Calculated properties

[r2SCAN] perovskite holmium scandium oxide: volume = 12.1 Å³ per atom; vs measured: volume = 12.26 Å³/atom (diffraction)
[r2SCAN] GaZn₂Au₆ (space group C2/m): volume = 16.7 Å³ per atom